First-principles data

Task: estimate the PBEsol result for scheelite-type LaAsO4 (remark: without LO-TO splitting).
Answer: highest optical phonon frequency at Γ 804 1/cm

Q: What does HSE06 give for Cu2SiS3 [Imm2] (remark: doubtful: it includes the strain energy of another functional's geometry)?
A: The E_form is -0.57 eV/atom.

Task: estimate the HSE06 result for hexagonal-diamond Ge [P63/mmc] (+1.5% [0001]/[11-20] shear strain).
Answer: computed minimum direct band gap 0.305 eV

Q: What does PBEsol give for LiGeP [P3m1]?
A: The C13 is 14.74 GPa, the C33 is 53.65 GPa, the C44 is 12.54 GPa, the polycrystalline Poisson's ratio ν (Hill average) is 0.246, the longitudinal sound speed in the polycrystalline material is 4.818 km/s and the v_t (polycrystal) is 2.796 km/s.

Q: What does PBEsol give for MgCa2F6 [P-31m]?
A: The bulk elastic modulus is 77 GPa.

Task: estimate the evGW@r²SCAN result for Sr3Sc4O9 [R-3].
Answer: computed minimum direct band gap 6.304 eV

Q: What does PBEsol give for Ti4CP2N [P-3m1]?
A: The N(E) within ~0.2 eV of E_F is 0.459 states/eV per atom, the modulus of rigidity (Hill average) is 125.4 GPa, the Young's modulus (Voigt–Reuss–Hill average) is 312.7 GPa, the C11 is 310.2 GPa, the C12 is 130.2 GPa and the C13 is 150.0 GPa.

Task: estimate the r²SCAN+D3(BJ) result for HfTiTe4 [P2/m] (under 3 GPa).
Answer: maximum first-shell bond length around titanium 2.771 angstrom and change in cell volume -7.723 %

Task: estimate the RS-DDH result for NaLiRaSnSe4 [I-4].
Answer: computed electronic band gap 3.25 eV

Q: What does HSE06 give for HfSb2 [P4/nmm]?
A: The mean atomic volume is 24.0 Å³/atom.
Experiment gives HfSb2 (Pnnm) a volume of 24.00 Å³/atom (diffraction).

Q: What does PBEsol give for CsLaTe2 [R-3m]?
A: The ε_s is 12.8.

Task: estimate the PBEsol result for TaHfMo2P4 [Amm2].
Answer: N(E) within ~0.2 eV of E_F 0.303 states/eV per atom, modulus of rigidity (Hill average) 125.9 GPa, Young's modulus (Voigt–Reuss–Hill average) 313.2 GPa, polycrystalline Poisson's ratio ν (Hill average) 0.244, longitudinal sound speed in the polycrystalline material 6.356 km/s and v_t (polycrystal) 3.698 km/s

Q: What does GAM give for LaIrNi [P-6m2]?
A: The bulk elastic modulus is 92 GPa.

Task: estimate the evGW@r²SCAN result for RbC2N2Br [C2/m] (biaxial ε_∥ = -2.25%, (001) plane).
Answer: computed electronic band gap 9.20 eV

Task: estimate the r2SCAN result for Ga2NSb [Pmc21] (under 6 GPa).
Answer: computed electronic band gap 0.00 eV

Q: What does HSE06 give for CrB-type MoB (biaxial ε_∥ = +1%, (010) plane) (remark: without LO-TO splitting)?
A: The highest optical phonon frequency at Γ is 661 1/cm.

Q: What does PET-OMat-S (machine-learned potential) give for zinc-blende CdSe [F-43m] (-3% biaxial strain in the (110) plane, other dimensions held)?
A: The E(ε) − E(0) is 18.14 meV/atom and the average in-plane stress (tensile positive) is -3.447 GPa.

Task: estimate the PBEsol result for MgYGaO4 [Imma].
Answer: modulus of rigidity (Hill average) 73.86 GPa, Young's modulus (Voigt–Reuss–Hill average) 191.0 GPa, polycrystalline Poisson's ratio ν (Hill average) 0.293, longitudinal sound speed in the polycrystalline material 7.188 km/s and v_t (polycrystal) 3.889 km/s

Q: What does r2SCAN give for inverse Heusler Mn2RuSn?
A: The mean atomic volume is 15.7 Å³/atom.

Task: estimate the PET-OMAD-S (machine-learned potential) result for HfTiWSi6 [P2] (remark: without LO-TO splitting).
Answer: highest optical phonon frequency at Γ 396 1/cm

Q: What does PBEsol+D3 give for In3Bi2 [P-3m1]?
A: The N(E) within ~0.2 eV of E_F is 0.387 states/eV per atom.

Q: What does PBEsol give for GaAlSb2 [R3m] (at 4 GPa)?
A: The mean atomic volume is 27.0 Å³/atom.

Q: What does PBEsol give for Nb4Ag3 [P6/mmm]?
A: The computed electronic band gap is 0.00 eV.

Q: What does r2SCAN give for Zr6ScGa2O3 [C2/m] (remark: without LO-TO splitting)?
A: The highest optical phonon frequency at Γ is 462 1/cm.